First-principles data

rhombohedral Eu13Mn4Hg7 in R3m was studied in PBE+U, where its calculated gap between filled and empty bands at the mesh's k-points, which can be wider than the band gap (0 if under 0.1 eV) equals 0.00 eV.
Within DFT-PBE, GeTiCSn in Pmm2 (-0.5% biaxial strain in the (001) plane) is found to have a lattice constant a of 3.441 Å, a lattice constant b of 3.470 Å, a lattice constant c of 6.560 Å, a density of 5.325 g/cm³, a mean distance to the nearest neighbour of 2.222 Å and a shortest distance from C to its first shell of neighbours of 2.020 Å.
tetragonal Pt2Cu in I4/mmm was studied in DFT-PBE, where its density equals 17.39 g/cm³, its mean distance to the nearest neighbour equals 2.670 Å, its lattice constant a equals 2.762 Å, its lattice constant c equals 11.36 Å and its mean distance from the Pt site to its 12 nearest neighbours equals 2.752 Å.
rhombohedral MoRu11 in R32 ([1-100] axis strained uniaxially by +1%) was studied in DFT-PBE, where its lattice constant c equals 25.81 Å, its density equals 11.96 g/cm³, its mean distance to the nearest neighbour equals 2.652 Å, its shortest distance from Ru to its first shell of neighbours equals 2.641 Å, its longest distance from Ru to its first shell of neighbours equals 2.762 Å and its mean transverse strain equals -0.238 %.
monoclinic Na2Zn2O3 in P21/c (-2.4% equibiaxial strain in (100)) was studied in mBJ, where its mean electron effective mass equals 0.43 m_e.
tetragonal CsPbBr2Cl in P4/mmm (-0.8% equibiaxial strain in (100)) was studied in PBEsol0, where its calculated band gap equals 3.1 eV. Experimentally, unstrained CsPbBr2Cl (alloy, Pnma) has a band gap of 2.59 eV.
Within DFT-r2SCAN, monoclinic ordered Mg0.5Zn0.5O in C2/m (-1.5% equibiaxial strain in (001)) is found to have a mean electron effective mass of 0.30 m_e.
trigonal Sn3S4Se2 in P-3m1 (-0.75% equibiaxial strain in (0001)) was studied in DFT (LDA), where its mean electron effective mass equals 0.32 m_e.
Within AM05, hexagonal Nb3C2 in P63/mmc is found to have a density of states within about 0.2 eV of the Fermi level of 0.654 states/eV per atom.
TiZr2NbSi4 in Pmmm was studied in DFT-PBE, where its volume equals 17 Å³/atom.
tetragonal ReMoO6 in P4/mmm (using the CrMoO6 cell parameters) was studied in DFT-PBEsol, where its density of states within about 0.2 eV of the Fermi level equals 0.148 states/eV per atom.
Within MACE-MPA-0 (machine-learned potential), monoclinic GeSiN2O in P21 (+1.5% equibiaxial strain in (010)) is found to have a volume of 14 Å³/atom.
Within HSE06@PBE, tetragonal Li2TaNbO6 in I4mm (+1.5% equibiaxial strain in (001)) is found to have a calculated band gap of 3.8 eV.
Y3Sc2InP6 in P3m1 was studied in PET-OMAD-S (machine-learned potential), where its formation energy equals -1.3 eV/atom.
TiF2Cl2 in Cmmm (+1% biaxial strain in the (010) plane) was studied in DFT (LDA) (remark: doubtful), where its hole mass (harmonic mean over directions) equals 1.453 m_e.
Within PBE0@PBE, tetragonal BaSrZr2O6 in P4/mmm (+6.75% shear deformation between [100] and [001]) is found to have a calculated smallest direct gap of 5.752 eV.
orthorhombic GaSBr in Pmmn was studied in revPBE+D3, where its bulk modulus equals 30 GPa.
ZrO2 in P42/nmc (-1.2% biaxial strain in the (001) plane) was studied in DFT-HSE06, where its calculated band gap equals 5.8 eV. When unstrained ZrO2 (tetragonal, P42/nmc) is measured, the band gap is 5.8 eV.
rhombohedral AlIn2GaO6 in R3 ((0001) in-plane biaxial strain of -4.5%, no out-of-plane cell relaxation) was studied in DFT-PBE, where its calculated band gap equals 2.6 eV.
Within DFT-PBEsol, tetragonal Rb2PtCl4 in P4/mmm is found to have a density of 3.826 g/cm³, a mean distance to the nearest neighbour of 2.593 Å, a lattice constant a of 7.100 Å, a lattice constant c of 4.371 Å and a mean distance from the Rb site to its 8 nearest neighbours of 3.335 Å.
Ti3C2Si MAX phase (+1.6% equibiaxial strain in (0001)) was studied in DFT-PBEsol, where its volume equals 12 Å³/atom. When unstrained Ti3C2Si (P63/mmc) is measured, the volume is 11.96 Å³/atom (diffraction).
Within DFT-PBE, orthorhombic Sr2ZrTiO6 in Pmna (using the Sr2HfZrO6 cell parameters) is found to have a mean distance to the nearest neighbour of 2.162 Å and a mean distance from the Ti site to its 6 nearest neighbours of 2.045 Å.
Within revTPSS, tetragonal CuMnSb in I-4m2 is found to have a net magnetic moment of 0.0 μB/atom.
Within MACE-MPA-0 (machine-learned potential), SrPbRu2O6 in Amm2 (+0.8% biaxial strain in the (001) plane) is found to have a volume of 13 Å³/atom.